Calculated properties

Measurements on WMoSe4 (alloy, P63/mmc) find a smallest direct gap of 1.6 eV (80 K, reflectance).
Q: What does PBE0 give for WMoSe4 (space group P-3m1)?
A: The calculated smallest valence-to-conduction band gap at the same k-point is 2.517 eV.

Task: estimate the HSE06@PBE result for Na2H2OS (space group Pm).
Answer: calculated smallest valence-to-conduction band gap at the same k-point 4.500 eV

Task: estimate the PBEsol result for hexagonal La2O2S (space group P-3m1).
Answer: calculated smallest valence-to-conduction band gap at the same k-point 3.078 eV

In the lab, unstrained MoSe2 (2H, P63/mmc) shows a smallest direct gap of 1.6 eV.
Q: What does LDA (VWN) give for 3R-MoSe2 (space group R3m) ((0001) plane strained biaxially by +0.75%)?
A: The calculated smallest valence-to-conduction band gap at the same k-point is 1.471 eV.

Q: What does r²SCAN+D3(BJ) give for Ba2SnO4 (space group Pnma) (under an applied pressure of 6 GPa)?
A: The calculated smallest valence-to-conduction band gap at the same k-point is 3.630 eV.

Q: What does PBE+D3(BJ) give for W3MoS4Se4 (space group Cm) ((100) plane strained biaxially by -1.6%)?
A: The calculated smallest valence-to-conduction band gap at the same k-point is 1.233 eV.

Q: What does HSE06@PBE give for LiSbTe2 (space group R-3m)?
A: The calculated smallest valence-to-conduction band gap at the same k-point is 1.094 eV.

Q: What does HSE06@PBE give for NaH (space group Fm-3m)?
A: The calculated smallest valence-to-conduction band gap at the same k-point is 5.816 eV.

Measurements on TiO2 (anatase, I41/amd) find a smallest direct gap of 3.5 eV.
Q: What does LDA give for TiO2 (space group P4_2/nmc)?
A: The calculated smallest valence-to-conduction band gap at the same k-point is 2.441 eV.

Experiment gives unstrained HfO2 (monoclinic, P21/c) a smallest direct gap of 5.61 eV (powder, 300 K, diffuse reflectance).
Q: What does GW (G₀W₀@PBE) give for rutile HfO2 (+1.6% biaxial strain in (001), no Poisson relaxation)?
A: The calculated smallest valence-to-conduction band gap at the same k-point is 5.635 eV.

As measured, GaN (hexagonal, P63mc) at ambient pressure has a band gap of 3.4 eV.
Q: What does HSE06@PBE give for GaN (space group P6_3/mmc) (under an applied pressure of 3 GPa)?
A: The calculated smallest valence-to-conduction band gap at the same k-point is 2.755 eV.

Q: What does PBE give for LiBPbO4 (space group I-4)?
A: The calculated smallest valence-to-conduction band gap at the same k-point is 1.652 eV.

Q: What does HSE06 give for HfTiS4 (space group P2/m) (shear strain of +1.5% between the [010] and [001] directions)?
A: The calculated smallest valence-to-conduction band gap at the same k-point is 1.023 eV.

Q: What does PBE give for Cs2Rb2Cl3Br (space group P4mm)?
A: The calculated smallest valence-to-conduction band gap at the same k-point is 4.613 eV.

Task: estimate the r2SCAN result for WMoO6 (space group P2_1).
Answer: calculated smallest valence-to-conduction band gap at the same k-point 1.571 eV

Measurements on C (diamond, Fd-3m) find a smallest direct gap of 7.3 eV (Γ25'v to Γ15c).
Q: What does PBE give for 4H diamond (C) (space group P63/mmc)?
A: The calculated smallest valence-to-conduction band gap at the same k-point is 5.289 eV.